Computed values

| compound | symmetry | system | theory | remark | result | expt. |
|---|---|---|---|---|---|---|
| CdLuNO | Pmma, orthorhombic | - | DFT (r2SCAN) | doubtful: two programs disagree under PBEsol | average high-frequency dielectric constant 5.590; orientationally averaged refractive index in the long-wavelength limit 2.364 | - |
| CsInTe2 | C2, monoclinic | - | DFT-PBEsol | - | v_t (polycrystal) 0.954 km s⁻¹; θ_D from elastic constants 86.74 K | - |
| NaLa2TaSO5 | Pc, monoclinic | - | MACE-MPA-0+D3(BJ) (machine-learned potential) | - | incompressibility 61 GPa | - |
| K2HfTaO6 | Fm-3m, cubic | - | DFT-PBEsol | - | volume 13.4 Å^3/atom | - |
| Sn7Ge4Si | P3m1, trigonal | +2.4% biaxial strain in the (0001) plane | r2SCAN+rVV10 | - | density of states within about 0.4 eV of the Fermi energy 0.101 states/eV per atom | - |
| Be2Zn3SSe4 | R3m | - | DFT-PBEsol | - | lowest zone-centre optic mode frequency (negative when imaginary) 42.42 1/cm; average high-frequency dielectric constant 6.574; orientationally averaged refractive index in the long-wavelength limit 2.564; birefringence Δn (n_e − n_o) 0.016 | - |
| RuRh | I41/amd | - | DFT (r2SCAN) | - | formation energy per atom 0.06 eV atom⁻¹ | - |
| Ti3PtN | Pm-3m, cubic | - | LDA (VWN) | - | density of states within about 0.2 eV of the Fermi energy 0.804 states/eV per atom | - |
| HfAu5 | P-62m, hexagonal | - | rev-vdW-DF2 | - | volume 17.8 Å^3/atom | - |
| Mg7Se2Te5 | R3m, rhombohedral | - | hybrid DFT (HSE06) | - | formation energy per atom -1.13 eV atom⁻¹ | - |
| Zn5S4Te | P3m1 | -1% uniaxial strain along [1-100] | hybrid DFT (HSE06) | - | mean transverse strain ε_trans 0.278 % | - |
| BiGaF6 | R-3, rhombohedral | - | DFT-PBEsol | - | volume 15.3 Å^3/atom | - |
| SrNi2Si | Pmmn, orthorhombic | - | DFT-PBEsol | - | density of states within about 0.2 eV of the Fermi energy 0.417 states/eV per atom; Hill shear modulus 32.27 GPa; polycrystalline Young's modulus (Hill) 84.92 GPa; Voigt-Reuss-Hill Poisson ratio ν_VRH 0.316; v_L (polycrystal) 4.723 km s⁻¹; v_t (polycrystal) 2.449 km s⁻¹ | - |
| 1T-palladium diselenide | - | at 10 GPa | PET-MAD-S 1.6 (machine-learned potential) | without LO-TO splitting | highest optical phonon frequency at Γ 252 1/cm | PdSe2 (orthorhombic puckered pentagonal layered, Pbca) at ambient pressure: highest zone-centre phonon 271.5 cm⁻¹ (300 K, Raman) |
| NaSr2AcTe2Se2 | P2/m, monoclinic | +1% uniaxial strain along [010] | DFT-PBEsol | - | lowest zone-centre optic mode frequency (negative when imaginary) 42.72 1/cm | - |
| CsRbGeBr4 | I4mm, tetragonal | - | MACE-MPA-0+D3(BJ) (machine-learned potential) | - | lowest zone-centre optic mode frequency (negative when imaginary) 30.30 1/cm | - |
| MoGeSi | Cmmm, orthorhombic | - | PET-OMat-S (machine-learned potential) | without LO-TO splitting | highest optical phonon frequency at Γ 362 1/cm | - |
| ordered Mg0.25Cd0.25Hg0.5Se | I-42m, tetragonal | +1.6% uniaxial strain along [100] | PET-OMAD-S+D3(BJ) (machine-learned potential) | - | strain-induced change in total energy 0.462 meV per atom; axial stress under uniaxial loading (tensile positive) 0.341 GPa | - |
| Cd2Be3S2Te3 | R3m, rhombohedral | - | HLE17 | - | m_e* 0.29 m_0 | - |
| NbTiGe | I4/mmm, tetragonal | on the lattice of HfTiGe | DFT-PBEsol | - | density of states within about 0.2 eV of the Fermi energy 0.713 states/eV per atom | - |
| Rb2ZnO2 | Ibam, orthorhombic | - | hybrid DFT (HSE06) | - | formation energy per atom -1.25 eV atom⁻¹ | - |
| chalcopyrite zinc silicon nitride | - | +3% biaxial strain in the (110) plane, other dimensions held | hybrid DFT (HSE06) | - | lowest zone-centre optic mode frequency (negative when imaginary) 171.3 1/cm | - |
| MnRhPtIn | F-43m, cubic | - | AM05 | - | density of states within about 0.2 eV of the Fermi energy 0.597 states/eV per atom; ⟨v_F⟩ 4.419 10⁵ m/s; spin polarization near the Fermi level -21.90 %; largest atomic spin magnetic moment 3.822 Bohr magnetons | - |
| Ga5P3Sb2 | R3m | +1.6% uniaxial strain along [11-20] | HISS | - | theoretical lowest direct bandgap 0.679 eV; strain-induced change in total energy 2.783 meV per atom; axial stress under uniaxial loading (tensile positive) 2.280 GPa | - |